| Crystal | Space group | System | Method | Remark | Calculated band gap E<sub>g</sub> [eV] | expt. |
|---|---|---|---|---|---|---|
| Sc<sub>2</sub>ZrCo<sub>3</sub> | P4/mmm | - | DFT-LDA | - | 0.0 | - |
| MnRuNi2Al4 | P4/mmm | - | HSE | - | 0.0 | - |
| Zn<sub>3</sub>Al<sub>2</sub>S<sub>5</sub>Se | R3 | - | TASK | - | 3.9 | - |
| ZnAl4As4S | R3m | -3.6% biaxial strain in the (0001) plane | TASK | - | 2.0 | - |
| In<sub>5</sub>AlSb<sub>6</sub> | Pm | - | mBJ | - | 0.6 | - |
| TiNb<sub>3</sub>P<sub>4</sub> | Pmm2 | - | vdW-DF3-opt1 | - | 0.0 | - |
| Na2MgZnF6 | R3 | - | evGW0@r2SCAN | - | 10.3 | - |
| ZnMn2TiO6 | R3 | -0.75% biaxial strain in the (0001) plane | HSE | - | 2.6 | - |
| Se2S | P21 | at 4 GPa | HSE06+D3 | - | 2.1 | - |
| SiGe5N8 | Pm | +1.8% shear strain between [001] and [010] | HSE | - | 4.2 | - |
| Ba<sub>2</sub>SnBi<sub>2</sub> | Cmc2<sub>1</sub> | - | HSE | - | 0.3 | - |
| ZrWSe<sub>2</sub>Te<sub>2</sub> | P-3m1 | - | r2SCAN+rVV10 | - | 0.0 | - |
| MnCoPd<sub>2</sub>Ni<sub>2</sub> | P2/m | ε_[010] = +0.75%, uniaxial | HISS | doubtful: the cell isn't fully relaxed | 0.0 | - |
| C8H8I4 | P21/c | +2% uniaxial strain along [010] | DSH | - | 4.6 | - |
| Na<sub>4</sub>BaAs<sub>2</sub> | R-3m | biaxially strained by +3% in the (10-10) plane | HSE | - | 1.0 | - |
| MnAu<sub>3</sub>Mg | P2<sub>1</sub>/m | same cell size and shape as MnAu<sub>3</sub>Al | GGA-PBEsol | - | 0.0 | - |
| ordered Mg<sub>0.25</sub>Hg<sub>0.75</sub>S | R3m | - | GW (G0W0@HSE06) | - | 1.0 | - |
| Mn3Al5 | P4/mmm | - | r2SCAN+SOC | - | 0.0 | - |
| 1T-TiS<sub>2</sub> | P-3m1 | shear strain of +3% between the [1-100] and [11-20] directions | r²SCAN | - | 0.0 | unstrained TiS2 (C6 (CdI2 type), P-3m1): optical gap = 0.7 eV (298 K, near-stoichiometric, slightly Ti-rich) |
| Cu<sub>2</sub>HgZrS<sub>2</sub>Te<sub>2</sub> | C2 | - | revPBE0 | - | 1.7 | - |
| Fe<sub>3</sub>Ru<sub>4</sub>Si | I4/mmm | - | HSE | - | 0.0 | - |
| AgGaSe<sub>2</sub> | Ama2 | - | DFT-LDA | - | 0.0 | AgGaSe2 (chalcopyrite, I-42d): band gap = 1.8 eV (298 K, direct) |
| Sc<sub>2</sub>Se<sub>3</sub> | Fddd | ε_[001] = -1.5%, uniaxial | HSE12s | - | 1.4 | unstrained Sc2Se3 (Fddd): band gap = 2.13 eV |
| Rh<sub>8</sub>CuNi | P4/mmm | under an applied pressure of 8 GPa | GGA-PBEsol | - | 0.0 | - |
| beta-HgS | F-43m | -3.6% uniaxial strain along [111] | WC | - | 0.0 | HgS (F-43m): optical gap = 0.54 eV (film, absorption edge from transmission and reflection) |
| LaCu<sub>3</sub>Al<sub>2</sub> | P6/mmm | - | HSE | - | 0.0 | - |
| YCo<sub>2</sub>B<sub>2</sub> | Fddd | same cell size and shape as YIr<sub>2</sub>B<sub>2</sub> | HSE | - | 0.0 | - |
| TaW<sub>3</sub>Se<sub>8</sub> | P-6m2 | - | r2SCAN+D3(BJ) | - | 0.0 | - |
| 1T-ZrTe<sub>2</sub> | - | shear strain of +1.2% between the [11-20] and [1-100] directions | optPBE-vdW | - | 0.0 | - |
| Zr6CN5 | C2/m | - | DFT-LDA | - | 0.0 | - |
| Ga<sub>3</sub>TiSn<sub>2</sub>N<sub>2</sub> | P3m1 | - | r2SCAN+SOC | - | 0.0 | - |
| ordered W<sub>0.5</sub>Mo<sub>0.5</sub>S<sub>0.5</sub>SeTe<sub>0.5</sub> | P3m1 | biaxially strained by +1% in the (0001) plane | r2SCAN+D3(BJ) | - | 0.0 | - |